crystal, space group, system, experiment, theory, free-carrier plasma frequency ω_p [eV]
rhombohedral Ca2IIrSi, R3m, "wavelength: 633, thickness: 10", -, "r2SCAN, from the optical spectrum", 4.14
trigonal CCl2Nb2Pb, P-3m1, -, -, "r2SCAN+rVV10, from the optical spectrum", 5.37
orthorhombic LiMg2Pd3Sb3, Imm2, -, -, "r2SCAN, from the optical spectrum", 6.22
CaF2-type nickel disilicide, -, -, plasma energy = 4.6 eV, "r2SCAN, from the optical spectrum", 5.37